Computed values

According to DFT (PBE), Ga2AlP3(100) in Imm2, orthorhombic (3.9 Å thin film) has an electron affinity χ of 3.6 eV.
According to DFT-LDA, a freestanding sheet of Zr3HfSe8 in Pmm2, orthorhombic (N = 2 layers) (remark: doubtful) has an electron affinity χ of 5.3 eV.
According to r²SCAN+D3(BJ), a sheet of W2SSe3 in C2/m (1 layer) (remark: doubtful) has an electron affinity χ of 3.8 eV.
At the PBEsol+D3(BJ) level, a freestanding sheet of InGaSe2 in P-3m1, trigonal (N = 3 layers) (remark: doubtful) shows an electron affinity χ of 4.5 eV.
At the PBE+D3(BJ) level, GaAlB2N4(010) in Cm, monoclinic (7.1 Å thin film) shows an electron affinity χ of 3.2 eV.
According to hybrid DFT (HSE06), BeCdHgSe3(11-20) in P3m1, trigonal (8.1 Å thin film) has an electron affinity χ of 4.0 eV.
At the DFT-LDA level, a freestanding sheet of ε-indium monoselenide in P-6m2, hexagonal (N = 2 layers) shows an electron affinity χ of 5.0 eV. Experiment gives InSe (layered, R3m) an electron affinity of 4.45 eV (few layers).
At the HSE06@PBE level, Ga3AlN4(11-20) in P3m1, trigonal (4.7 Å thin film) shows an electron affinity χ of 3.7 eV.
According to PBE+D3(BJ), a freestanding sheet of MoSTe in P-3m1, trigonal (N = 3 layers) (remark: doubtful) has an electron affinity χ of 3.5 eV.
At the DFT (PBE) level, a thin film exposing the (110) face of HgTe (mercuric telluride) (with a thickness of about 12 Å) shows an electron affinity χ of 4.4 eV.
At the DFT (PBEsol) level, InGaAlAs3(11-20) in P3m1, trigonal (8.3 Å thin film) shows an electron affinity χ of 3.9 eV.
According to HSE06@PBE, a freestanding sheet of In2SeS in Pm, monoclinic (N = 2 layers) has an electron affinity χ of 4.3 eV.
At the rev-vdW-DF2 level, a freestanding sheet of BiSbTe3 in R3m, rhombohedral (N = 2 layers) (remark: doubtful) shows an electron affinity χ of 4.6 eV.
According to HSEsol, Hg2ZnTe3(010) in Imm2, orthorhombic (13.8 Å thin film) has an electron affinity χ of 4.3 eV.
According to DFT (PBEsol), InAl2P2As(100) in Imm2, orthorhombic (8.0 Å thin film) has an electron affinity χ of 4.2 eV.
At the PBE+D3(BJ) level, a freestanding sheet of WSSe in R3m, rhombohedral (N = 3 layers) (remark: doubtful) shows an electron affinity χ of 5.1 eV.